Computed values

CaGa2SiN4 (I-42m), at 3 GPa | r2SCAN+D3(BJ) | lowest q = 0 optical phonon frequency ν_opt (minus sign if imaginary) 202.7 cm-1 | one-third of the trace of the high-frequency dielectric tensor 5.333 | directionally averaged long-wavelength refractive index 2.309 | linear birefringence (e-ray index minus o-ray index) -0.065
Ge7Si5C2 (R3m) | GGA-PBEsol | volume per atom 18.5 A^3/atom
ZnCdO2 (No. 123), uniaxial strain ε = +3.6% along [001] | GGA-PBEsol | D(E) averaged from about 0.2 eV below to about 0.2 eV above EF 0.071 states/eV per atom | strain energy 5.510 meV per atom | uniaxial stress (tension positive) 4.131 GPa
skippenite (Bi2Se2Te) (No. 166), +1.5% equibiaxial strain in (0001) | HSE06+D3(BJ) | theoretical Eg 0.99 eV [measured: unstrained Bi2Se2Te (alloy, R-3m): band gap = 0.25 eV (ARPES at 10-80 K)]
Cs3AsS3 (R3m) | GGA-PBEsol | heat of formation -0.95 eV per atom
CaAl (No. 63) | PET-MAD-S 1.6 (machine-learned potential) | volume per atom 27.3 A^3/atom
SnPbZn2SeTe3 (No. 6) | LDA | bulk modulus B0 42 GPa
Ba4SbTe2I (No. 139) | PET-OMAD-S (machine-learned potential) | heat of formation -1.59 eV per atom